HSE03+SOC predicts that Zr4RhCu in Cmmm has a calculated bandgap of 0.00 eV.
GW (G0W0 from r²SCAN) predicts that BeCdSSe in Pmc2_1 has a calculated bandgap of 3.30 eV.
vdW-DF-cx gives CaWO4 in P2/c (-1.6% biaxial strain in the (100) plane) a calculated bandgap of 3.19 eV.
M05 predicts that AlBN2 in Pmc2_1 (at 6 GPa) has a calculated bandgap of 6.52 eV.
DSH gives lithium orthotantalate in C2/m (+1% isotropic strain within the (001) plane) a calculated bandgap of 5.64 eV. Experiment gives unstrained Li3TaO4 (alloy, Fm-3m) a band gap of 4.65 eV.
DFT-HSE06 gives AIS in Pmn2_1 (remark: doubtful) a calculated bandgap of 0.21 eV. Experimentally, AgInS2 (chalcopyrite, I-42d) has a band gap of 1.91 eV (300 K, direct, photoconductivity).
DFT-HSE06 gives CdNa2Se4Sn in I-4 (using the Na2CdSnS4 cell parameters) a calculated bandgap of 2.56 eV.
DFT-HSE06 gives Ca3O7Ti2 in I4/mmm (using the Sr3Ti2O7 cell parameters) a calculated bandgap of 3.37 eV. Measurements on unstrained Ca3O7Ti2 (Cmc21) find a band gap of 3.94 eV (single crystal, 300 K, optical absorption).
HISS predicts that NbIr4 in I4/m has a calculated bandgap of 0.00 eV.
DFT-HSE06 predicts that NbPd2Ti in P4/mmm has a calculated bandgap of 0.00 eV.
DFT-HSE06 gives Ga2In3P2Sb3 in R3m (uniaxial strain ε = +1% along [0001]) a calculated bandgap of 0.00 eV.
DFT-r2SCAN gives 15R-ZnS in R3m a calculated bandgap of 2.78 eV. As measured, ZnS (phase not stated) has a band gap of 3.68 eV (300 K).
HSE12s gives Bi2GeO5 in Cmc2_1 (-0.75% isotropic strain within the (100) plane) a calculated bandgap of 3.98 eV. Measurements on Bi2GeO5 (orthorhombic, Cmc21) find an optical gap of 3.35 eV (powder, nanostructure, from absorption edge near 370 nm, nanosheet microflowers, UV-vis diffuse reflectance).
DFT-r2SCAN predicts that AlBaSc in P4/nmm (using the BaScSn cell parameters) has a calculated bandgap of 0.00 eV.
DFT-r2SCAN predicts that Al5Zn3 in Cmmm has a calculated bandgap of 0.00 eV.
DFT-HSE06 gives Al3As3GaP in Amm2 (-3% isotropic strain within the (001) plane) a calculated bandgap of 1.75 eV.